Computed values

* monoclinic TaVO₅ [P2₁/m, #11]: PET-OMAD-S+D3(BJ) (machine-learned potential) cell volume per atom 11.4 Å³ per atom [observed: TaVO5 (Pnma): volume = 16.19 Å³/atom (diffraction)]
* monoclinic Cd₃Zn₃S₅Se [Cm, #8], +1% biaxial strain in the (001) plane: optB88-vdW calculated smallest direct gap 1.429 eV
* B33 CuZr: PBEsol (remark: doubtful) average electron speed at the Fermi level 2.435 10⁵ m/s
* Ti3Co3Ge2Si [P-6], +1% biaxial strain in the (0001) plane: r2SCAN density of states within about 0.2 eV of the Fermi energy 0.750 states/eV per atom, strain energy per atom 2.251 meV per atom, average in-plane normal stress (+ tensile, − compressive) 2.785 GPa